CaHgOCl₂ (P2₁/m, No. 11) by r2SCAN+rVV10 => mass per unit volume 4.80 g cm⁻³, cohesive energy (E_coh) 3.58 eV/atom
Ba₂PdBiS (P6₃/mmc, No. 194) by DFT (r2SCAN) => ΔEf -1.46 eV/atom
FeSi₄P₄ (P1, No. 1) by hybrid DFT (HSE06) => calculated bandgap 1.87 eV; vs measured: band gap 1.18 eV (powder, diffuse reflectance)
Cs2ZnGeCl6 (R3m) by r2SCAN+rVV10 => mass per unit volume 3.08 g cm⁻³, energy above the lowest-energy combination of other phases 85 meV per atom, cohesive energy (E_coh) 3.16 eV/atom
Aurivillius-phase barium bismuth tantalate (I4/mmm, No. 139) by DFT (r2SCAN) => ΔEf -2.56 eV/atom
Bi(OH)S (P2₁, No. 4) by hybrid DFT (HSE06) => calculated bandgap 2.42 eV
ThHg (Pm3̄m, No. 221) by r2SCAN+rVV10 => cell volume per atom 27.5 Å^3/atom
BeNH (P4/nmm) by rev-vdW-DF2 => net spin moment 0.00 Bohr magnetons per atom